Computed values

Q: What does PBEsol give for trigonal Mn2YbSb2 [P-3m1, No. 164] (remark: not the ground state)?
A: The theoretical band gap is 0.00 eV.
Experiment gives it a band gap of 0.4 eV (single crystal, thermal activation of resistance).

Q: What does PBEsol+DMFT give for D019 InNi3 ([1-100] axis strained uniaxially by -0.8%)?
A: The theoretical band gap is 0.00 eV.
Measurements on unstrained InNi3 (P63/mmc) find a band gap of 0 eV (a metal, no gap).